DFT results

According to r2SCAN meta-GGA, β-GaS has a volume of 23 Å³/atom. Measurements on GaS (P63/mmc) find a volume of 21.57 Å³/atom (diffraction).
According to a hydrogen-like model (on r2SCAN's band mass), hydrogen in an interstitial position in LiInO2 (space group R-3m) (remark: a hydrogen-like estimate) has a defect's donor level, below the conduction-band bottom of 0.01 eV and a defect's deepest level, from the nearer band edge of 0.01 eV.
At the r2SCAN+U level, the (401) surface of B-type Nd2O3 (space group C2/m) shows a surface energy of 0.9 J/m2.
At the DFT (PBEsol) level, Ba3Sc2Cu6In2O5 (space group Pmm2) shows a volume of 17 Å³/atom.
At the HSE06 hybrid DFT level, CuF3 (space group R-3c) shows a calculated least direct gap of 3.83 eV.
At the HSE06 hybrid DFT level, MgBeTe2 (space group Pna21) shows a calculated least direct gap of 3.26 eV.
At the r2SCAN meta-GGA level, OsTeS (space group P213) shows a formation energy of -0.2 eV/atom.
According to r2SCAN meta-GGA, Mg3In2AlP3Se2S (space group Pmn21) has a formation energy of -1.0 eV/atom.
According to r2SCAN meta-GGA, a neutral nitrogen vacancy in MnHf2N4 (space group Pnnm) (nitrogen chemical potential at its upper limit) has a formation energy of -1.0 eV.
According to r2SCAN meta-GGA, Dy2CuGa2O7 (space group Pnnm) (remark: 4f moments left out) has a largest atomic moment of 0.65 μB, a magnetisation of 0.00 T and a lead of parallel spins over the best other order of -9 meV per magnetic atom.
According to r2SCAN meta-GGA, Mn4VN5 (space group I4/mmm) has a calculated band gap of 0.0 eV.
According to r2SCAN meta-GGA, MgSeO3·2H2O (space group P21/c) has a formation energy of -1.4 eV/atom.